HSE06 gives LiFeO$_{2}$ (lithium iron(III) oxide) (space group Fd$\bar{3}$m) a V/N of 9.1 Å^3/atom.
r2SCAN gives double perovskite Cs$_{2}$KInF$_{6}$ a V/N of 19.9 Å^3/atom.
r2SCAN predicts that V$_{3}$CP (space group Cmcm) has a V/N of 11.2 Å^3/atom.
PBE predicts that Li$_{2}$CaGe$_{2}$ (space group I4/mmm) has a V/N of 20.3 Å^3/atom.
r2SCAN predicts that RaBaPt (space group R3m) has a V/N of 47.6 Å^3/atom.
HSE06 gives LiAuTe (space group Cmcm) a V/N of 27.8 Å^3/atom.
PBEsol predicts that Zr7Zn (space group C2) has a V/N of 21.2 Å^3/atom.
r2SCAN gives AlTh$_{2}$TaO$_{8}$ (space group P2) a V/N of 12.8 Å^3/atom.
r2SCAN+rVV10 gives Nb$_{5}$B$_{8}$S$_{2}$ (space group P$\bar{3}$m1) a V/N of 11.1 Å^3/atom.
r2SCAN+rVV10 gives Sn$_{2}$P$_{2}$BrCl (space group P2$_{1}$) a V/N of 26.7 Å^3/atom.
r2SCAN+D4 predicts that HfGeTe$_{4}$ (space group Cmc2$_{1}$) has a V/N of 30.1 Å^3/atom. In experiments on it, the volume is 29.03 Å³/atom (290 K, diffraction).
r2SCAN gives CaHo$_{3}$Ni$_{4}$B$_{16}$ (space group I4mm) a V/N of 9.9 Å^3/atom.